Q: What does OFR2 give for TiCuNi4 (R3m)?
A: The density of states N(E) averaged over approximately EF ± 0.4 eV is 1.088 states/eV per atom and the TiCu5–TiNi5 mixing energy (F-43m endmembers as reference) is 4.382 meV per atom.

Q: What does r2SCAN-L give for Heusler LiNi2Ge (Fm-3m)?
A: The density of states N(E) averaged over approximately EF ± 0.4 eV is 0.592 states/eV per atom.

Q: What does HISS give for a Ga-for-Cd substitution in wurtzite cadmium(II) telluride (P6_3mc) (1 out of 18) (remark: doubtful: the moment doesn't fit the electron count, so bands are partly filled on this k-mesh)?
A: The calculated largest Eg near the Fermi energy is 1.256 eV, the calculated energy gap between occupied and unoccupied states is 0.000 eV, the net spin magnetisation per cell is 0.750 μ_B and the largest single-site spin moment (m_max) is 0.196 μ_B.
In experiments on CdTe (P63mc), the band gap is 1.47 eV (film, UV-Vis absorption).

Q: What does LDA give for a neutral missing P atom (site 1 of 2) in Y8P3S4 (C2/m) (relative to the pure elements, supercell of 30 atoms) (remark: doubtful: it includes the strain energy of another functional's geometry)?
A: The formation enthalpy is 4.2 eV.